Computed values

DFT (PBE) gives the Al3N2As(1 0 0) surface in No. 44 (thickness t = 4.9 Å) a mean nearest-neighbour distance of 1.956 angstrom, a z_max − z_min of the slab's atomic positions of 4.460 angstrom and a shortest nearest-neighbor distance of 1.828 angstrom. LAK predicts that a (010)-oriented film of GaAl2P3 (approximately 12 Å thick, {110} in cubic notation) has an IP of 5.98 eV. DFT (LDA) predicts that ordered W0.5Mo0.5Si2 in No. 65 has a K_0 of 233 GPa. DFT (PBE) gives cubic germanium(II) sulfide in No. 225 an average volume per atom of 20.1 Å3/atom. When GeS (Pnma) is measured, the volume is 20.48 Å³/atom (diffraction). DFT (PBEsol) predicts that lead difluoride in No. 71 ((110) biaxial strain, ε_∥ = +1.6%) has a cell length a of 4.091 angstrom, a unit-cell parameter b of 4.234 angstrom and a unit-cell edge length c of 5.987 angstrom. AM05 gives P substituting for C in Ti2AlC MAX phase in P63/mmc (1 in 8) (remark: doubtful: it includes the strain energy of another functional's geometry) a ΔE_sub of 1.05 eV. DFT (PBE) gives Al at the Ge position (Al_Ge) (site 2 of 2) in ordered Sn0.5Ge0.5C in No. 156 (1-in-8 replacement) a calculated width of the largest electronic gap close to E_F of 1.439 eV and a calculated HOMO-LUMO gap of 0.000 eV. DFT (PBE) gives a neutral Sb vacancy (3-fold site) in a sheet of Sb2Se3 (30-atom cell) a thickness excluding van der Waals radii of 5.927 angstrom, an average nearest-neighbor outward relaxation at the defect site of 0.188 angstrom and a displacement d_max of the most displaced host atom of 0.298 angstrom.